Calculated properties

platinum palladium nickel silicide PtPdNi₂Si₄ in Pm, (010) in-plane biaxial strain of -1%; PW91; volume 13.8 Å³/atom
Ga2AlAs3 in Imm2; GFN1-xTB (tight binding); volume 23.2 Å³/atom
ordered In₀.₅Al₀.₅N in Pna2₁; PET-OMAD-S (machine-learned potential); volume 12.7 Å³/atom
BaCa2Ti3O9 in Cmmm, at 3 GPa; DFT-LDA; volume 11.3 Å³/atom
BaMoS3 in P63/mmc, -1.6% biaxial strain in the (11-20) plane; SevenNet-l3i5 (machine-learned potential); volume 22.6 Å³/atom
In in Pm-3m; DFT (PBE); volume 29.0 Å³/atom; vs measured: In (I4/mmm): volume 26.02 Å³/atom (diffraction)
cadmium mercury zinc sulfide CdHgZnS₃ in Imm2; Stillinger-Weber (force field); volume 23.1 Å³/atom
α-trizinc divanadate; PBE+U; volume 11.7 Å³/atom
dinickel boride in I4/mcm, (100) in-plane biaxial strain of +2%; DFT (PBE); volume 9.0 Å³/atom; vs measured: unstrained Ni2B (I4/mcm): volume 8.82 Å³/atom (diffraction)
scandium indium aluminum nitride Sc₂InAlN₄ in I-4m2, (100) in-plane biaxial strain of +1.6%; DFT (PBEsol); volume 11.2 Å³/atom
hafnium zirconium titanium oxide HfZr₂TiO₈ in Cmm2, (001) in-plane biaxial strain of +2.4%; DFT (PBE); volume 12.8 Å³/atom
TiTaSe2Te2 in Pm; DFT (PBE); volume 27.3 Å³/atom
SrPbGe₂O₆ in P4/mmm; SevenNet-0 (machine-learned potential); volume 11.7 Å³/atom
CdZn5S6 in Cm, +2.4% biaxial strain in the (100) plane; PET-OMat-S (machine-learned potential); volume 21.7 Å³/atom
MoSSe in P3m1, (0001) in-plane biaxial strain of -3%; GFN1-xTB (tight binding) (remark: doubtful: it relaxed to a cell whose proportions differ from the given one's by over 8%); volume 18.0 Å³/atom
hafnium tantalum nitride HfTaN₂ in P-6m2; DFT (PBE); volume 11.2 Å³/atom